Calculated properties

Task: estimate the HSE06+D3 result for Bi<sub>2</sub>Sb<sub>2</sub>S<sub>3</sub>Te<sub>3</sub> (space group Pm).
Answer: cell parameter a 7.172 Å, cell length b 4.126 Å, c 10.48 Å, crystal density 6.293 g/cm^3, average nearest-neighbor distance 2.769 Å and β (conventional cell) 104.1 degrees

Q: What does HSE06 give for PdCu<sub>3</sub>(0001) (space group P6<sub>3</sub>/mmc) (8.4 Å thin film) (remark: doubtful: it includes the strain energy of another functional's geometry)?
A: The surface energy γ is 1.3 J m⁻².

Q: What does LDA give for a neutral H interstitial defect in MoNiB<sub>2</sub> (space group P2<sub>1</sub>/m) (32-atom supercell)?
A: The D(E) averaged from about 0.4 eV below to about 0.4 eV above E<sub>F</sub> is 0.286 states/eV per atom.

Task: estimate the PBEsol+DMFT result for Cr<sub>2</sub>Ti<sub>4</sub>TaNbN<sub>8</sub> (space group C2/m).
Answer: maximum long-time d-shell magnetic moment in the paramagnetic phase 1.733 Bohr magnetons and largest instantaneous d-electron local moment 2.357 Bohr magnetons

Q: What does SCAN+rVV10 give for Cd replacing Al (next to 9 Al and 3 Mn) in Mn<sub>5</sub>Al<sub>8</sub> (space group R3m) (site fraction 1/16) (remark: doubtful)?
A: The D(E) averaged from about 0.4 eV below to about 0.4 eV above E<sub>F</sub> is 0.513 states/eV per atom, the near-E<sub>F</sub> spin polarization is -27.69 %, the net μ<sub>spin</sub> per cell is 17.91 Bohr magnetons and the highest spin magnetic moment among all atomic sites is 2.863 Bohr magnetons.

Q: What does r2SCAN+rVV10 give for the (010) surface of BaSrCrO4 (space group P21/m) (11.5 Å film)?
A: The highest spin magnetic moment among all atomic sites is 1.561 Bohr magnetons.

Q: What does PET-OMAD-S (machine-learned potential) give for VRuAg<sub>2</sub>(100) (space group P4/nmm) (8.8 Å thin film)?
A: The surface energy γ is 1.9 J m⁻².

Task: estimate the r²SCAN result for FeCoNi2 (space group P-3m1).
Answer: E<sub>f</sub> 0.0 eV per atom

Q: What does HSE06 give for Nb<sub>5</sub>C<sub>2</sub>(110) (space group C2/c) (10.0 Å thin film)?
A: The work function is 3.8 eV.

Q: What does HSEsol+SOC give for Ag<sub>2</sub>AuVS<sub>4</sub>(100) (space group I-42m) (8.3 Å thin film)?
A: The theoretical direct gap E<sub>g</sub>,dir is 0.787 eV.

Task: estimate the PET-OMat-S (machine-learned potential) result for Ru<sub>4</sub>SiGe (space group Pmn2<sub>1</sub>).
Answer: isotropic aggregate V<sub>S</sub> 3.092 km s⁻¹ and Debye temperature (elastic) 431.6 K

Q: What does WC give for V3Mo2Rh (space group P4/mmm)?
A: The D(E) averaged from about 0.2 eV below to about 0.2 eV above E<sub>F</sub> is 0.841 states/eV per atom.

Task: estimate the LDA result for Sn replacing Ga (next to 1 P and 3 Sb) in Ga<sub>8</sub>P<sub>3</sub>As<sub>2</sub>Sb<sub>3</sub> (space group P3m1) (site fraction 1/24) (remark: doubtful: it includes the strain energy of another functional's geometry).
Answer: energy of substitution 1.3 eV

Q: What does HSE06 give for S replacing Cl in a sheet of CaZnAsCl (site fraction 1/8)?
A: The theoretical max. energy gap near E<sub>F</sub> is 1.654 eV and the theoretical HOMO-LUMO energy gap ΔE<sub>HL</sub> is 0.000 eV.

Q: What does PBEsol give for a neutral Mn-on-Fe antisite in Ti<sub>3</sub>MnFe<sub>2</sub> (space group P4/mmm) (24-atom supercell, referenced to the pure elements)?
A: The formation enthalpy is 0.4 eV.

Task: estimate the PET-MAD-S 1.6+D3(BJ) (machine-learned potential) result for Pb<sub>3</sub>Cd<sub>2</sub>S<sub>5</sub> (space group C2/m).
Answer: bulk modulus B<sub>0</sub> 63 GPa

Q: What does HSE06 give for a neutral Ti vacancy in orthorhombic TiNiSi (space group Pnma) (24-atom cell)?
A: The D(E) averaged from about 0.4 eV below to about 0.4 eV above E<sub>F</sub> is 0.417 states/eV per atom.

Q: What does r²SCAN give for Ba replacing Ca in CaTi<sub>2</sub>O<sub>4</sub> (space group Cmcm) (site fraction 1/6) (remark: doubtful)?
A: The energy of substitution is 2.0 eV.

Q: What does BEEF-vdW give for a sheet of InSbTe3 (space group Pnma) (1 layer)?
A: The electron band mass is 0.74 m₀.

Task: estimate the HSE06 result for Pt3In2 (space group P63/mmc).
Answer: D(E) averaged from about 0.4 eV below to about 0.4 eV above E<sub>F</sub> 0.165 states/eV per atom

Task: estimate the DD-r2SCANH result for AlB<sub>4</sub>N<sub>5</sub> (space group Imm2).
Answer: theoretical max. energy gap near E<sub>F</sub> 5.552 eV and theoretical HOMO-LUMO energy gap ΔE<sub>HL</sub> 5.552 eV

Task: estimate the HSE06 result for Sc<sub>3</sub>GaO(110) (space group Cmcm) (12.7 Å thin film).
Answer: theoretical electronic band gap 0.0 eV

Q: What does HSE06 give for La<sub>5</sub>IrGa<sub>2</sub>(010) (space group Pbam) (6.0 Å thin film)?
A: The D(E) averaged from about 0.2 eV below to about 0.2 eV above E<sub>F</sub> is 0.653 states/eV per atom.

Task: estimate the HSE06+D3 result for MoSSe (space group Pnnm).
Answer: theoretical electronic band gap 1.5 eV
When MoSSe (P3m1) is measured, the optical gap is 1.68 eV (film, 1 layer, photoluminescence).